Ti₃TaCo₄Ge₄ [Pmm2]; DFT-PBEsol; density of states within about 0.4 eV of the Fermi level: 0.911 states/eV per atom
CdInBr₃ [Pnma]; DFT (LDA); volume: 28 Å³/atom
Au₁₂Pb₃Sb [Fmm2]; DFT-r2SCAN; volume: 21 Å³/atom
Ag₇Zr₆F₃₁ [R3̄], +1% strain applied along the [112̄0] axis; PET-OMat-S (machine-learned potential); volume: 13 Å³/atom; vs experimental value: unstrained Ag7Zr6F31 (R-3): volume 12.61 Å³/atom (diffraction)
Ag₂O₃ [Fdd2], -2% (100) biaxial strain; DFT-r2SCAN (remark: doubtful); hole mass (harmonic mean over directions): 2.835 m_e
La₂Si₂O₇ [C2/m], under 10 GPa; DFT-PBEsol; onset of strong absorption (10 per μm): 5.721 eV; reflectance at 589 nm: 10.46 %; refractive index at 589 nm: 1.956; extinction coefficient at 589 nm: 0.000; refractive index at 193 nm: 2.394; extinction coefficient at 193 nm: 0.607; vs experimental value: La2Si2O7 (phase not stated) at ambient pressure: refractive index 1.752 (at 589 nm, least principal value)
NiAs-type IrSn; DFT-r2SCAN; bulk modulus: 172 GPa
NbNi8 [I4/mmm]; BEEF-vdW; density of states within about 0.2 eV of the Fermi level: 1.224 states/eV per atom; spin polarisation near the Fermi level: -26.80 %; largest spin moment on one atom: 0.161 μB
cubic TiAl₃, -1.5% (001) biaxial strain; EAM (force field); energy relative to the unstrained cell: 4.342 meV/atom; mean in-plane stress, positive in tension: -2.889 GPa
ScIrCoGe [F-43m], at 10 GPa; DFT-r2SCAN; density of states within about 0.2 eV of the Fermi level: 0.276 states/eV per atom; mean Fermi velocity: 5.319 10⁵ m/s; spin polarisation near the Fermi level: 86.28 %; largest spin moment on one atom: 1.233 μB
MgSnPAs [I2₁2₁2₁]; DFT (LDA) (remark: doubtful: it includes the strain energy of another functional's geometry); energy of formation: -0.3 eV/atom
Ca2NiO3Br [P4/nmm]; PBEsol+DMFT; largest lasting moment of a d shell in the paramagnet: 0.882 μB; largest instantaneous moment of a d shell: 1.400 μB; mass enhancement of the quasiparticles: 2.845
TiRu5Al4 [P4/mmm], at 5 GPa; DFT (LDA); density of states within about 0.2 eV of the Fermi level: 0.751 states/eV per atom
PtCu₁₅ [P6̄m2]; SevenNet-0 (machine-learned potential); volume: 12 Å³/atom
Cs2NbI6 [Fm-3m], -2.4% biaxial strain in the (110) plane; DFT-r2SCAN; energy relative to the unstrained cell: 3.825 meV/atom; mean in-plane stress, positive in tension: -0.587 GPa
Na₂Li₂CaBi₂ [R3̄m]; DFT-HSE06; mean electron mass: 0.07 m_e
InLaGe2O7 [C2/m]; MACE-MPA-0 (machine-learned potential); lowest optical phonon at the zone centre (negative if imaginary): 39.51 cm⁻¹
Pd₅Cu₄ [I4/mmm], -2% (100) biaxial strain; DFT-HSE06; calculated band gap: 0.0 eV
Nb₂SiSTe [P3m1]; DFT (LDA); density of states within about 0.2 eV of the Fermi level: 0.340 states/eV per atom
Ca2MgRh2 [Immm]; DFT-HSE06; lowest optical phonon at the zone centre (negative if imaginary): 88.28 cm⁻¹
In₃As₂Sb [Immm]; TASK; density of states within about 0.2 eV of the Fermi level: 0.476 states/eV per atom
YOBr [P4/nmm], lattice fixed to that of SbOBr; r2SCAN+D3(BJ); mean electron mass: 0.65 m_e
BaCu2S2 [I4/mmm], -1.5% uniaxial strain along [110]; PBE0; calculated band gap: 1.6 eV; vs experimental value: unstrained BaCu2S2 (phase not stated): band gap 2.3 eV
Si-V, P6/mmm before relaxation; DFT-r2SCAN; volume: 15 Å³/atom; vs experimental value: Si (Fd-3m): volume 20.02 Å³/atom (300 K, diffraction)
TiAlO₃ [Pnma]; SOGGA; density of states within about 0.4 eV of the Fermi level: 0.447 states/eV per atom; spin polarisation near the Fermi level: 95.68 %; largest spin moment on one atom: 0.908 μB
CoZr₄N₅ [I4/m], (001)-layered antiferromagnetic order; HISS (remark: doubtful: it includes the strain energy of another functional's geometry); energy relative to the ferromagnetic start: 39.41 meV per Co atom
In₃TeSeS₂ [P1̄], P1̄ ordered phase, 60% dissimilar pairs; PET-MAD-S 1.6 (machine-learned potential); volume: 25 Å³/atom
W₃Co₂Al₃ [P6̄2m]; DFT-r2SCAN; volume: 14 Å³/atom
Nb5Fe [C2/m]; SevenNet-l3i5 (machine-learned potential) (remark: without LO-TO splitting); top optical phonon: 236 cm-1
SrCa₃Ir₂Ag₂N₂ [Pmma]; PET-MAD-S 1.6 (machine-learned potential); transverse speed of sound in a polycrystal: 2.321 km/s; elastic Debye temperature: 281.7 K
Li3UO4 [P2/c]; DFT-r2SCAN; net moment: 0.1 μB/atom
PtAgRu6 [P4/mmm]; DFT-HSE06; energy of formation: 0.4 eV/atom